DFT results

With r2SCAN+U, we obtain for NbFe2NaO6 (space group R3, rhombohedral) a largest site-resolved magnetic moment of 3.94 μ_B, a J_s of 0.00 T and a FM stabilisation energy against the most favourable competing order of -113 meV per magnetic atom.
With hybrid DFT (HSE06), we obtain for WAsTe (space group R-3m) a computed band gap of 0.95 eV.
With r2SCAN+rVV10, we obtain for TcCl4 (space group P2/c, monoclinic) a mean atomic volume of 24.1 Å^3/atom. In experiments on TcCl4 (Pbca), the volume is 24.14 Å³/atom (100 K, diffraction).
With r2SCAN+rVV10, we obtain for Na8K2O5 (space group R-3m, rhombohedral) a ΔH_f of -1.32 eV per atom.